Computed values

Formula, Symmetry, Case, Method, Remark, Result, expt.
Mg2CdZnS4, I-42m, (102) surface, RPBE, -, adsorption energy of H by RPBE 1.37 eV, -
ZnMgGe, "Pnma, #62", -, DFT (r2SCAN), -, volume 17.6 Å³/atom, -
hafnon (hafnium(IV) silicate), -, -, r2SCAN+rVV10, -, volume 10.7 Å³/atom, volume = 10.73 Å³/atom (diffraction)
Ga11CoSe30, "P1, #1", -, r2SCAN+rVV10, -, volume 24.9 Å³/atom, -
(100) Al12Mg16Sr surface, "I-43m, #217", -, DFT (r2SCAN), -, surface energy 0.78 J/m2, -
Ti5In2, P21/m, (101) surface, DFT (r2SCAN), -, surface energy 1.69 J/m2, -
(20-1) Sn4Mg7La3 surface, "C2/m, #12", -, r2SCAN+rVV10, -, surface energy 0.97 J/m2, -
VPt7Ca8F48, "R-3, #148", -, r2SCAN0, the magnetic order is undecided, net magnetic moment 0.02 μB/atom, -
RhMgSc4, "F-43m, #216", -, DFT (r2SCAN), the magnetic order is undecided, net magnetic moment 0.13 μB/atom, -
Ni2Fe3NbP6O24, "R3, #146", -, r2SCAN+U, -, shear modulus 59 GPa; Young's modulus 155 GPa, -
Ag7LiGe4Se4S8, "P1, #1", -, r2SCANh, -, formation energy -0.40 eV/atom, -
Y2TaC2, C2/c, -, DFT (r2SCAN), -, surface energy of the lowest termination of the easiest face at the C-rich limit 1.62 J/m²; work function of the lowest termination of the easiest face at the C-rich limit 3.24 eV, -
MnScGe, "P-62m, #189", -, DFT (r2SCAN), -, formation energy -0.68 eV/atom, -
Ba3O2Br, "P2_1/m, #11", -, DFT (r2SCAN), -, net magnetic moment 0.00 μB/atom, -
CrTiC2, "R-3m, #166", -, r2SCAN+rVV10, -, volume 9.4 Å³/atom, -
Ge2ON2, "Cmc2_1, #36", neutral missing N atom, DFT (r2SCAN), -, change of the net moment by a vacancy 1 μB, -